DFT results

livingstonite (HgSb4S8) by HSE06 -> calculated band gap E_g 2.20 eV [measured: band gap 1.68 eV (powder, diffuse reflectance absorption edge)]
zinc-blende BeTe by r²SCAN+D3 (remark: of the electrons alone, at long wavelengths) -> refractive index 2.63, linear birefringence 0.000 [measured: refractive index 2.65 (at 589 nm)]
A15 Nb3Al (Pm-3n) by LDA -> longitudinal sound speed c_l 5.51 km/s, shear wave velocity 2.22 km/s, Debye temp. 280 K [measured: longitudinal speed of sound 5.76 km/s (polycrystal, 300 K), Debye temperature 290 K]
TlAsS2 (P21/c) by PBE -> E_form -0.27 eV/atom
orthorhombic PbCsBr3 by optB86b-vdW (remark: it relaxed far from the starting structure) -> lattice parameter along the a axis 8.501 Å, b-axis length 11.776 Å, length of lattice vector c 7.847 Å [measured: a = 5.874 Å (perovskite, on the paper's own axes)]
Mn3Al2Si3O12 (Ia-3d) by vdW-DF3-opt2 -> C33 286 GPa, C44 81.9 GPa, C66 81.9 GPa [measured: C44 95.2 GPa (spessartite, garnet, single crystal, 298 K, 95 mol% spessartite)]
orthoferrite FeYbO3 (Pnma) by revPBE -> lattice parameter along the a axis 5.765 Å, b-axis length 7.469 Å, length of lattice vector c 5.278 Å [measured: a = 5.557, b = 7.57, c = 5.233 Å (diffraction, on the paper's own axes)]
ThCr2Si2-type Pd2LaAs2 by vdW-DF-cx -> lattice parameter along the a axis 4.295 Å, length of lattice vector c 10.348 Å
scacchite (MnCl2) by PBE+D3 (remark: D3 may have made this false) -> lattice parameter along the a axis 3.639 Å, length of lattice vector c 17.502 Å [measured: a = 3.69, c = 17.52 Å (scacchite, X-ray powder diffraction)]
ZnDyCsTe3 (Cmcm) by revPBE+D3 -> volume per atom 34.6 Å^3/atom [measured: volume 35.46 Å³/atom (153 K, diffraction)]
eta-AuSn4 (Ccce) by rVV10 -> lattice parameter along the a axis 6.649 Å, b-axis length 12.219 Å, length of lattice vector c 6.706 Å [measured: a = 6.516 Å (298 K, Bond X-ray diffractometry, on the paper's own axes)]
TiRu2Ge (Fm-3m) by vdW-DF2 -> E_form -0.52 eV/atom
antifluorite Be2B (Fm-3m) by AM05 -> lattice parameter along the a axis 4.555 Å [measured: a = 4.672 Å (CaF2 type)]
filled skutterudite Ru4PrP12 by revPBE -> E_form -0.64 eV/atom
perovskite RbMnF3 (Pm-3m) by RPBE -> E_form -2.52 eV/atom
Al3Pd2Sm (P6/mmm) by r²SCAN+D4 -> lattice parameter along the a axis 5.392 Å, length of lattice vector c 4.203 Å [measured: a = 5.397, c = 4.199 Å (single crystal, 20 K, single-crystal neutron diffraction)]
tolbachite (CuCl2) by r2SCAN -> cohesive energy 2.92 eV/atom [measured: cohesive energy 2.85 eV per atom (heats of formation)]
K4GeP4S12 (C2/c) by HSE06+D3 -> lattice parameter along the a axis 11.790 Å, b-axis length 7.642 Å, length of lattice vector c 22.914 Å, beta 99.67 degrees
rock-salt NaBr (Fm-3m) by LDA (remark: without LO-TO splitting) -> highest Γ-point phonon frequency 153 1/cm [measured: NaBr (Fm-3m): highest zone-centre phonon 135 cm⁻¹ (film, far-infrared transmission)]
CoTiO3 (R-3) by rev-vdW-DF2 -> E_form -2.24 eV/atom [measured: formation enthalpy -291.5 kcal/mol (298 K)]
OsTe2 (Pa-3) by MS2 -> E_form -0.14 eV/atom
garnet-type Al2Co3Si3O12 by r²SCAN+U -> calculated band gap E_g 3.85 eV
In2HgS4 (Fd-3m) by rVV10 -> lattice parameter along the a axis 11.097 Å [measured: a = 10.812 Å]
rock-salt CaSe by HSE06 -> isotropic modulus of rigidity 34.7 GPa, effective isotropic Young modulus Y 84.7 GPa, ν (polycrystalline) 0.220, C11 111 GPa, C12 20.0 GPa, C13 20.0 GPa